Calculated properties

We ran SevenNet-l3i5 (machine-learned potential) on Cl2 Na4 O1 (space group I4/mmm) and found that its GH is 15.29 GPa, its modulus of elasticity (Hill average) is 38.54 GPa, its C11 is 53.17 GPa, its C12 is 10.03 GPa, its C13 is 15.38 GPa and its C33 is 53.48 GPa.
When ordered Hg₀.₅Zn₀.₅S (space group Pna2₁) ((001)-plane biaxial strain: -1%) is calculated with HSE, the V/N is 22.4 Å³/atom.
When Hg1 Li2 Se1 Sn1 Te3 (space group Cm) (+2.4% uniaxial strain parallel to [010]) is calculated with GGA-PBEsol, the lowest zone-center optical phonon frequency (negative if imaginary) is 31.35 cm-1.
We ran r²SCAN on SnTaNbSO5 (space group Cm) and found that its mean O NN distance is 1.894 angstrom and its mean S NN distance is 2.344 angstrom.
We ran r2SCAN+D4 on AuGaSe2O8 (space group C2/m) and found that its total (electronic + ionic) dielectric constant is 6.6.
We ran DD-r2SCANH on Al1 B2 N3 (space group P6₃mc) (external pressure of 12 GPa) and found that its calculated band gap Eg is 5.94 eV.
When B3 C1 Zr4 (space group P2/m) is calculated with r²SCAN, the density of states within about 0.2 eV of the Fermi energy is 0.396 states/eV per atom.
When Hf3 Ir1 Zr2 (space group R3̄m) is calculated with MACE-MPA-0 (machine-learned potential) (remark: without LO-TO splitting), the ω_max(Γ) is 154 cm-1.
When L12 TiIr3 (space group Pm-3m) (at 10 GPa) is calculated with r2SCAN+rVV10, the V/N is 13.9 Å³/atom. Experiment gives TiIr3 (Pm-3m) at ambient pressure a volume of 14.36 Å³/atom (diffraction).
When Ca1 Pd2 Zn2 (space group I4/mmm) is calculated with r²SCAN, the ρ_calc is 6.819 g/cm^3, the mean nearest-neighbour (NN) spacing is 2.654 angstrom, the a is 4.094 angstrom, the c-axis lattice parameter is 11.15 angstrom and the avg. NN distance at the Pd site (5 neighbors) is 2.543 angstrom.
When Ca4 Cd1 Mg1 Pd4 (space group C2/m) is calculated with SOGGA, the V/N is 21.9 Å³/atom.
We ran MACE-MPA-0 (machine-learned potential) on hexagonal Fe₃Sn and found that its lowest zone-center optical phonon frequency (negative if imaginary) is 70.16 cm-1.
When CsHF2 (space group R-3m) is calculated with r2SCAN+rVV10+SOC, the calculated band gap Eg is 6.68 eV.
When Ba1 Ir1 O6 Rh1 (space group P312) is calculated with r²SCAN, the a is 5.274 angstrom, the c-axis lattice parameter is 5.565 angstrom, the ρ_calc is 6.545 g/cm^3 and the mean nearest-neighbour (NN) spacing is 2.017 angstrom.
When Mg5CdSe6 (space group Cm) is calculated with GGA-PBEsol, the calculated band gap Eg is 2.10 eV.
When CuGa3P2S2 (space group P-4m2) is calculated with r²SCAN, the effective mass of electrons is 0.17 mₑ.
When Pd1 Ta2 (space group I4/mmm) is calculated with r2SCAN+SOC, the calculated band gap Eg is 0.00 eV.
We ran r²SCAN on stannite Cu₂CdSnSe₄ and found that its a is 5.852 angstrom, its c-axis lattice parameter is 11.47 angstrom, its ρ_calc is 5.699 g/cm^3, its mean nearest-neighbour (NN) spacing is 2.471 angstrom, its minimum distance from Cd to its nearest neighbors is 2.661 angstrom and its d_max from Cd to its first coordination shell is 2.661 angstrom. In experiments on Cu2CdSnSe4 (I-42m), a = 5.834 Å (tetragonal) and the density is 5.75 g/cm³ (tetragonal, experimental density).
We ran HISS on CaTiPt2Sn (space group I-4m2) (on the lattice of CaTiPt2Al) (remark: without LO-TO splitting) and found that its ω_max(Γ) is 275 cm-1.
When Co5 Mo1 (space group P6̄2m) is calculated with EAM (force field), the K0 is 170 GPa.
We ran HSE on ordered In₀.₈Ga₀.₂P (space group I4̄) (-3% uniaxial strain parallel to [100]) and found that its calculated minimum direct energy gap is 1.503 eV, its strain-induced change in total energy is 5.355 meV atom⁻¹ and its uniaxial stress (tension positive) is -2.261 GPa. Experimentally, unstrained In0.8Ga0.2P (alloy, F-43m) has a band gap of 1.54 eV (single crystal, 300 K, direct, absorption).
When C4 Nb1 V3 (space group Pm3̄m) is calculated with PET-OMAD-S (machine-learned potential), the lowest zone-center optical phonon frequency (negative if imaginary) is 157.9 cm-1.
When Ga1 Nb1 Ni2 (space group Fm3̄m) (same cell size and shape as VNi₂Ga) is calculated with r2SCAN+SOC, the density of states within about 0.2 eV of the Fermi energy is 0.506 states/eV per atom and the maximum local spin moment is 0.003 Bohr magnetons.
We ran GGA-PBEsol on H6 Os1 Th1 (space group R3̄m) (under biaxial strain of +3% in the (101̄0) plane, other dimensions fixed) (remark: without LO-TO splitting) and found that its ω_max(Γ) is 2021 cm-1.